Simulation summary

Within HSE12, the (11-20) surface of La2FeCoO6 [R-3] (10.9 Å film) is found to have a largest atomic spin magnetic moment of 4.130 μB.
Within RS-DDH, Cd substituting for Sb in Sr2SbSnP [P-1] (1 in 6) (remark: doubtful: the result may have an error that comes from the set-up or the analysis) is found to have a largest atomic spin magnetic moment of 0.072 μB.
The (0 1 0) face of orthorhombic Mn2CrSrF8 [Cmmm, no. 65] (11.1 Å thick) was studied in DFT-LDA (remark: not the ground state), where its largest atomic spin magnetic moment equals 4.599 μB.
Within GGA-PBEsol, the (10-10) face of trigonal CoScCs2Br6 [P-3m1, no. 164] (19.7 Å thick) is found to have a largest atomic spin magnetic moment of 1.856 μB.
The (1 0 0) face of tetragonal ReCs2FBr5 [I4mm, no. 107] (14.9 Å thick) was studied in r²SCAN (remark: not the ground state), where its largest atomic spin magnetic moment equals 1.622 μB.
The (110) surface of Cs2OsCl6 [Fm-3m] (10.8 Å film) was studied in HSE, where its largest atomic spin magnetic moment equals 1.632 μB.
Zn_In in tetragonal MnCuIn2S4 [I-42m, no. 121] (site fraction 1/8) was studied in HSE12s, where its largest atomic spin magnetic moment equals 4.524 μB.
orthorhombic Bi12O6GeS11 [Cmm2, no. 35] was studied in rVV10, where its largest atomic spin magnetic moment equals 0.616 μB.
Within r²SCAN, a substitutional vanadium impurity at the Hf site in tetragonal HfBa2O4 [I4/mmm, no. 139] (site fraction 1/5) is found to have a largest atomic spin magnetic moment of 0.972 μB.
Within GGA-PBEsol, O_F in trigonal GaCdInF6 [P312, no. 149] (site fraction 1/18) (remark: doubtful: the result may have an error that comes from the set-up or the analysis) is found to have a largest atomic spin magnetic moment of 0.166 μB.
rhombohedral AlCr3FeMgO8 [R3m, no. 160] was studied in HSE (remark: not the ground state), where its largest atomic spin magnetic moment equals 3.662 μB.
orthorhombic neptunium(III) iodide [Cmcm, no. 63] was studied in rVV10, where its largest atomic spin magnetic moment equals 3.847 μB.
Within HSE03, the (1 0 0) face of tetragonal MnRaSbF [P4/nmm, no. 129] (9.0 Å thick) (remark: not the ground state) is found to have a largest atomic spin magnetic moment of 4.063 μB.
Within MGGAC, Re_Ni in rhombohedral nickelous oxide [R-3m, no. 166] (site fraction 1/14) (remark: doubtful) is found to have a largest atomic spin magnetic moment of 1.664 μB.
Within HSE, Li_i⁰ in monoclinic potassium metatantalate [C2/m, no. 12] (30-atom simulation cell) (remark: doubtful: differences from other cells or methods may come from unequal k-meshes, smearings or other settings) is found to have a largest atomic spin magnetic moment of 0.362 μB.
The (100) surface of CaMnF6 [C2/m] (11.7 Å film) was studied in r²SCAN, where its largest atomic spin magnetic moment equals 2.565 μB.
Within CAM-B3LYP, Ti_Cd in wurtzite cadmium monosulfide (dopant: Ti, 5.56%) is found to have a largest atomic spin magnetic moment of 1.596 μB.
The (11-20) surface of La2RuAlO6 [R-3] (11.1 Å film) was studied in r²SCAN+D3(BJ)-ATM, where its largest atomic spin magnetic moment equals 0.663 μB.
SrFe2OS2 [Pmmn] was studied in HSE (remark: not the ground state), where its largest atomic spin magnetic moment equals 3.427 μB. In experiments on it, the ordered moment is 3.3 μB (for Fe, 10 K, neutron powder diffraction).
Within GGA-PBEsol, a (110) film of WNi2 (about 11 Å thick ({111} on the underlying cubic axes), with Co for the outermost Ni) (remark: doubtful) is found to have a largest atomic spin magnetic moment of 0.409 μB.
Within r²SCAN+rVV10, CaMnGe2O7 [C2] is found to have a largest atomic spin magnetic moment of 2.607 μB.
Within v2-sregTM, the (111) surface of Mn3Ir [Pm-3m] (4.1 Å film) (remark: doubtful: the cells may be in different spin or electronic states, so their differences needn't come from the stated change) is found to have a largest atomic spin magnetic moment of 0.005 μB.
The (100) surface of Sr2GdO4 [Pbam] (15.3 Å film) was studied in HISS, where its largest atomic spin magnetic moment equals 6.833 μB.
The (10-10) face of rhombohedral NiAgK2Br6 [R-3, no. 148] (4.2 Å thick) was studied in GGA-PBEsol, where its largest atomic spin magnetic moment equals 1.471 μB.
Within HSE, a (010)-oriented film of manganese(II) orthogermanate (~14 Å thick, outermost Mn replaced by Mg) is found to have a largest atomic spin magnetic moment of 4.344 μB.
Within r²SCAN, V_Si⁰ in monoclinic Zn3MgSi2O8 [C2, no. 5] (28-atom simulation cell) (remark: doubtful) is found to have a largest atomic spin magnetic moment of 0.738 μB.
Re_Si in low quartz (silicon(IV) oxide) (site fraction 1/9) was studied in GGA-PBEsol (remark: doubtful: differences from other cells or methods may come from unequal k-meshes, smearings or other settings), where its largest atomic spin magnetic moment equals 0.469 μB.
H_i⁰ in cubic InLaF6 [Fm-3m, no. 225] (32-atom simulation cell) was studied in PBEsol+SOC (remark: doubtful: differences from other cells or methods may come from unequal k-meshes, smearings or other settings), where its largest atomic spin magnetic moment equals 0.368 μB.
Within HSEsol, the (0 0 1) face of tetragonal CrHf2N3 [I4/mmm, no. 139] (19.7 Å thick) is found to have a largest atomic spin magnetic moment of 3.037 μB.
Within HSE, a (11-20)-oriented film of CuGdO2 (film thickness ~7 Å, plane indexed on the ordered lattice) is found to have a largest atomic spin magnetic moment of 6.911 μB.
Within r²SCAN+SOC, triclinic copper(II) tantalate [P-1, no. 2] (remark: not the ground state) is found to have a largest atomic spin magnetic moment of 0.679 μB and a max. abs. orbital moment on a single atom of 0.037 μB.
Hg_i⁰ in orthorhombic Zn3Hg4CdTe8 [Cmm2, no. 35] (32-atom simulation cell) was studied in DD-r²SCANH, where its largest atomic spin magnetic moment equals 0.000 μB.